PBEsol run on trigonal Sn2Si (space group P3m1) finished: volume = 29.4 Å³ per atom
HSE06 run on tetragonal MgLi2SnSe4 (space group I-4) finished: volume = 25.8 Å³ per atom
PBEsol run on rhombohedral ZrCdNAs (space group R-3m) finished: volume = 17.3 Å³ per atom
HSE06 run on tetragonal Ag2Al (space group I4/mmm) finished: volume = 16.6 Å³ per atom
PBEsol run on tetragonal PdB (space group I4/mmm) finished: volume = 13.2 Å³ per atom
r2SCAN run on rhombohedral BeZnS2 (space group R3m), ε_biax = +1.6% in the (0001) plane finished: volume = 17.4 Å³ per atom
PET-OMAD-S+D3(BJ) (machine-learned potential) run on Na2HgO2 (space group I4/mmm), -0.5% uniaxial strain along [100] finished: volume = 14.6 Å³ per atom [expt.: unstrained Na2HgO2 (I4/mmm): volume = 15.49 Å³/atom (diffraction)]
r2SCAN run on rock-salt ZnO (space group Fm-3m) finished: volume = 9.7 Å³ per atom [expt.: ZnO (P63mc): volume = 11.80 Å³/atom (diffraction)]
GFN1-xTB (tight binding) run on rhombohedral ordered In0.6Al0.4P0.4As0.6 (space group R3m), ε_biax = -0.5% in the (0001) plane finished: volume = 24.5 Å³ per atom
SevenNet-0 (machine-learned potential) run on tetragonal Mn3PtN (space group P-4m2) (remark: doubtful) finished: volume = 12.3 Å³ per atom [expt.: Mn3PtN (Pm-3m): volume = 12.53 Å³/atom (diffraction)]
rVV10 run on monoclinic SnHf2S2Se4 (space group C2) finished: volume = 25.5 Å³ per atom
r²SCAN+D3(BJ)-ATM+SOC run on tetragonal Ta8Au (space group I4/mmm) finished: volume = 17.7 Å³ per atom
LDA run on TiP-type ZrAs (space group P63/mmc) finished: volume = 19.6 Å³ per atom [expt.: volume = 20.16 Å³/atom (diffraction)]
MS2 run on Ti2NP (space group P63/mmc) finished: volume = 12.1 Å³ per atom
optB88-vdW run on monoclinic NbO2F (space group Cc) finished: volume = 13.5 Å³ per atom
r2SCAN run on NaMgCuF6 (space group P312) finished: volume = 12.2 Å³ per atom
r²SCAN+rVV10 run on orthorhombic TeO2 (space group Aea2) finished: volume = 14.0 Å³ per atom [expt.: TeO2 (P41212): volume = 14.66 Å³/atom (diffraction)]
MACE-MPA-0 (machine-learned potential) run on La2Co2Al (space group Immm) (remark: doubtful: it relaxed to a cell whose proportions differ from the given one's by over 8%) finished: volume = 20.6 Å³ per atom
PET-OMAD-S (machine-learned potential) run on MgSnO3 (space group Cmcm) finished: volume = 10.9 Å³ per atom
PET-OMat-S (machine-learned potential) run on tetragonal Y2ScCu (space group P4mm) finished: volume = 24.7 Å³ per atom
r2SCAN run on In4BAs2PSb2 (space group Cm) finished: volume = 26.8 Å³ per atom
r2SCAN run on monoclinic InGa2BP4 (space group Cm) finished: volume = 19.2 Å³ per atom
r²SCAN+rVV10 run on trigonal ordered Mg0.25Hg0.125Zn0.625S (space group P3m1) finished: volume = 20.8 Å³ per atom
r²SCAN+rVV10 run on BN (space group P-6m2), +1.5% uniaxial strain along [0001] finished: volume = 8.9 Å³ per atom [expt.: unstrained BN (F-43m): volume = 5.91 Å³/atom (diffraction)]
SCAN run on tetragonal In (space group I4/mmm) finished: volume = 26.1 Å³ per atom [expt.: volume = 25.49 Å³/atom (diffraction)]
r2SCAN run on trigonal ordered In0.25Al0.75P0.75As0.25 (space group P3m1) finished: volume = 22.4 Å³ per atom
HSE06 run on tetragonal InNbO3 (space group P4mm) finished: volume = 16.6 Å³ per atom
r2SCAN run on NH4At (space group Imm2) finished: volume = 17.2 Å³ per atom
AM05 run on BaSr2CaPd (space group P4/mmm) finished: volume = 42.5 Å³ per atom
SevenNet-0+D3(BJ) (machine-learned potential) run on Sc2AsPSe8 (space group C2) finished: volume = 24.0 Å³ per atom
r2SCAN run on orthorhombic Nb3Mo (space group Cmcm) finished: volume = 17.3 Å³ per atom
Stillinger-Weber (force field) run on orthorhombic ordered Hg0.6Zn0.4Te (space group Imm2) finished: volume = 31.5 Å³ per atom